Calculated properties

## sodium bismuth disulfide (R-3m)
r2SCAN+rVV10 results
total magnetic moment per atom: 0.00 μB per atom

## CdGe₂MgP₄ (I-4), boron substitutional on germanium (B_{Ge})
r2SCAN, against HSE06's band edges results
donor ionization energy: 1.77 eV
acceptor charge transition level referenced to the VBM: 0.41 eV
distance of the deepest charge transition level from the closer band edge: 0.41 eV

## gallium mononitride
HSE06 results
volume: 11.4 Å3/atom
experimental value: volume 11.52 Å³/atom (diffraction)

## ZrCo₄Ga₃ intermetallic (R-3m)
r²SCAN results
remark: 92% if the elements aren't told apart
percentage of total facet area from the dominant form in the equilibrium morphology: 48 %

## InGaAsP (R3m)
HSE06 with spin-orbit coupling results
HSE06 band gap reduction due to spin-orbit coupling: 0.08 eV

## RuIr₇ intermetallic (Fm-3m)
r²SCAN results
volume: 14.1 Å3/atom

## olivine-type CaGaO₄Y
HSE06 results
computed minimum direct band gap: 5.38 eV
D_calc: 4.44 g/cm³
energy above the convex hull of competing phases: -21 meV atom⁻¹

## SSeZn₂ (P-4m2)
HSE06 results
computed band gap: 2.76 eV